Computed values

r2SCAN+rVV10 run on Cs3Zn8Sb4As4 (P4/mmm) finished: volume = 28.3 Å³/atom
GGA-PBE run on Cs2O (Pnma) finished: volume = 37.2 Å³/atom; vs observed: Cs2O (R-3m): volume = 33.10 Å³/atom (diffraction)
r2SCAN+rVV10 run on Ba3CuGe5 (#157) finished: volume = 26.6 Å³/atom
r²SCAN run on BaCaSn (#189) finished: volume = 38.3 Å³/atom
r2SCAN+D4 run on ZrTiTe (#129) finished: volume = 23.5 Å³/atom
r²SCAN run on Nb3O6N (#44) finished: volume = 13.6 Å³/atom
r2SCAN+rVV10 run on IrIBr2 (#12) finished: volume = 28.3 Å³/atom
r²SCAN run on Mn2TiSn (#225) finished: volume = 16.2 Å³/atom
r²SCAN run on KCoFeSe2 (I-4m2) finished: volume = 20.9 Å³/atom
r2SCAN+U run on GaVMoF6 (#160) finished: volume = 15.7 Å³/atom
r²SCAN run on Cu2O(SeO3) (#160) finished: volume = 13.2 Å³/atom
r2SCAN+rVV10 run on KAcPoTe (#187) finished: volume = 43.0 Å³/atom
r2SCAN+rVV10 run on Pb2MnFeO6 (#107) finished: volume = 11.8 Å³/atom
r²SCAN run on NiCuZn2 (#225) finished: volume = 12.0 Å³/atom
r2SCAN+U run on CoRe2O8 (#8) finished: volume = 20.8 Å³/atom
GGA-PBE run on Li2GeTeO6 (#146) finished: volume = 10.9 Å³/atom
r²SCAN run on ordered Cs0.25Na0.75N3 (#12) finished: volume = 16.6 Å³/atom
r²SCAN run on RbSrThF7 (#11) finished: volume = 16.8 Å³/atom
r2SCAN+U run on CsFeO3 (#2) finished: volume = 16.9 Å³/atom
r2SCANh run on BaSrCaP2 (P3m1) finished: volume = 32.7 Å³/atom
r²SCAN run on Ba2AuAs (#63) finished: volume = 37.3 Å³/atom
r2SCAN+U run on NiMn2ReO6 (R3) finished: volume = 11.0 Å³/atom
r²SCAN run on SrFeReN4 (P-42c) finished: volume = 15.1 Å³/atom
r²SCAN run on orthorhombic Ti3Sn finished: volume = 18.1 Å³/atom